Calculated properties

We ran vdW-DF-C09 on GaPtSr (No. 187) and found that its enthalpy of formation is -0.8 eV atom⁻¹. We ran AM05 on HfIr6Sc4Ti (No. 12) and found that its D(E) averaged from about 0.4 eV below to about 0.4 eV above EF is 0.506 states/eV per atom. We ran HSE06 on GaSi2Y (No. 123) (cell parameters taken from YGaAl2) and found that its D(E) averaged from about 0.2 eV below to about 0.2 eV above EF is 0.371 states/eV per atom. We ran PET-OMat-S (machine-learned potential) on SrS2 (C2/c) and found that its atomic volume is 26 Å^3/atom. We ran GGA-PBEsol on Se3W (No. 221) (remark: doubtful) and found that its lowest zone-center optical phonon frequency (negative if imaginary) is -57.89 cm^-1. When Au3Hf2 (No. 129) is calculated with r²SCAN, the atomic volume is 19 Å^3/atom. When tetragonal Fe2B (I4/mcm) (at 8 GPa) is calculated with r²SCAN (remark: without LO-TO splitting), the highest optical phonon frequency at Γ is 604 cm^-1. When beta-BaHfO8P2 is calculated with SevenNet-0+D3(BJ) (machine-learned potential), the C44 is 40.75 GPa, the Poisson's ratio (Hill) is 0.263, the longitudinal wave velocity of the polycrystalline aggregate is 5.163 km s⁻¹, the vt (polycrystal) is 2.928 km s⁻¹ and the Debye temperature derived from elastic moduli is 392.0 K. When Y2ZrCu3 (P-3m1) is calculated with GGA-PBEsol, the lowest zone-center optical phonon frequency (negative if imaginary) is 53.99 cm^-1. When CsRbAs2F8 (C2) is calculated with GGA-PBEsol, the mean clamped-ion dielectric constant is 2.212 and the static refractive index n(0) averaged over directions is 1.487. We ran rev-vdW-DF2 on CdI2-type S2Si (No. 164) (ε = +1% along [11-20], all other strain components zero) and found that its strain energy per atom is 1.023 meV/atom and its axial stress under uniaxial loading (tensile positive) is 1.914 GPa. We ran r²SCAN on TaIr5 (Cmmm) (remark: without LO-TO splitting) and found that its highest optical phonon frequency at Γ is 209 cm^-1. We ran WC on AgPd2Sc (No. 123) (cell parameters taken from ScPd2Cu) and found that its D(E) averaged from about 0.2 eV below to about 0.2 eV above EF is 0.262 states/eV per atom and its average Fermi velocity is 2.828 10⁵ m/s. When Mg2SeTe (No. 156) is calculated with GGA-PBEsol, the atomic volume is 30 Å^3/atom. When Zr6FeIn2 (P-62m) is calculated with SevenNet-l3i5 (machine-learned potential), the compression modulus is 105 GPa. When Cl6CsGaSr (No. 149) is calculated with N12-SX, the calculated minimum direct band gap is 5.228 eV. When ScIn2AlN4 (Cmmm) (at 1.5 GPa) is calculated with OFR2, the atomic volume is 11 Å^3/atom. When Hf6N2O (P-31m) is calculated with r²SCAN, the density is 13.34 g/cm^3, the ⟨dNN⟩ is 2.267 Å, the lattice parameter a is 5.581 Å, the unit-cell parameter c is 5.146 Å and the average nearest-neighbor distance at the 3-coordinate Hf site is 2.274 Å. When LiSrZnF6 (P312) (-0.75% biaxial strain in the (0001) plane) is calculated with MACE-MPA-0 (machine-learned potential), the strain energy per atom is 0.382 meV/atom and the mean in-plane normal stress in the tension-positive convention is -0.580 GPa. We ran MACE-MPA-0 (machine-learned potential) on In2OY4 (No. 139) and found that its C44 is 19.08 GPa, its Poisson's ratio (Hill) is 0.284, its longitudinal wave velocity of the polycrystalline aggregate is 4.160 km s⁻¹, its vt (polycrystal) is 2.286 km s⁻¹ and its Debye temperature derived from elastic moduli is 258.7 K. When HfPdNi (I4mm) is calculated with GGA-PBEsol, the basal-plane ρλ is 8.182 10⁻¹⁶ Ω m² and the out-of-plane (c-axis) ρλ product is 19.02 10⁻¹⁶ Ω m². In experiments on unstrained MoS2 (P63/mmc), the highest zone-centre phonon is 470 cm⁻¹ (300 K, infrared reflectivity). We ran SevenNet-0+D3(BJ) (machine-learned potential) on rhombohedral MoS2 (-1.5% strain applied along the [11-20] axis) (remark: without LO-TO splitting) and found that its highest optical phonon frequency at Γ is 419 cm^-1. When As2HfRh2Zr (No. 160) is calculated with GW (G0W0 from r2SCAN), the calculated VBM–CBM gap is 1.3 eV. We ran r²SCAN on BeZnS2 (R3m) (+1.6% biaxial strain in the (0001) plane, other dimensions held) and found that its strain energy per atom is 5.194 meV/atom and its mean in-plane normal stress in the tension-positive convention is 3.128 GPa.